Calculated properties

Q: What does RPBE give for cubic MnZrF6 (Fm-3m)?
A: The volume is 18.5 Å³ per atom.

Task: estimate the PBEsol result for CuGa6Pt (No. 187).
Answer: volume 16.7 Å³ per atom

Q: What does SevenNet-0 (machine-learned potential) give for AlLuO6Sc2 (No. 187)?
A: The volume is 12.1 Å³ per atom.

Q: What does PBEsol give for GeLa2MgO6 (No. 123)?
A: The volume is 11.5 Å³ per atom.

Task: estimate the rigid-ion Morse (force field) result for GeSiO4 (P-3m1) (at 2 GPa).
Answer: volume 18.6 Å³ per atom

Task: estimate the PBE+U result for Ag5Cr2Ni5O12 (No. 5).
Answer: volume 11.2 Å³ per atom

Task: estimate the PBE result for CoMn2Ni (No. 47) (under 8 GPa).
Answer: volume 10.7 Å³ per atom

Task: estimate the PET-OMAD-S (machine-learned potential) result for Ag6Cu8NiPt (No. 6) ((010)-plane biaxial strain: -1.2%).
Answer: volume 13.5 Å³ per atom

Q: What does PBEsol give for Ge2SeTe (P4/mmm) (at 2 GPa)?
A: The volume is 22.9 Å³ per atom.

Task: estimate the PBEsol result for PbSnSeTe (R3m) (-2.4% biaxial strain in the (0001) plane).
Answer: volume 29.0 Å³ per atom

Task: estimate the PBEsol result for Br3CsCu2 (No. 63).
Answer: volume 27.9 Å³ per atom
Measurements on Br3CsCu2 (Cmcm) find a volume of 29.52 Å³/atom (diffraction).

Q: What does r²SCAN give for BrI2KSn (No. 38) (under 3 GPa)?
A: The volume is 39.7 Å³ per atom.